First-principles data

MACE-MPA-0 (machine-learned potential) predicts that orthorhombic O3 Pb1 Ti1 (space group No. 74) has a V/N of 13.7 Å³ per atom. In the lab, O3 Pb1 Ti1 (P4mm) shows a volume of 12.66 Å³/atom (90 K, diffraction).

WC gives rhombohedral Ba2 Bi1 In1 O6 (space group No. 148) a V/N of 15.5 Å³ per atom.

r2SCAN meta-GGA predicts that Cs5K3S2Se2 (space group Cm) (+1.2% uniaxial strain along [100]) has a V/N of 43.7 Å³ per atom.

PET-MAD-S 1.6+D3(BJ) (machine-learned potential) gives rhombohedral Be1 Te1 (space group No. 166) a V/N of 23.3 Å³ per atom.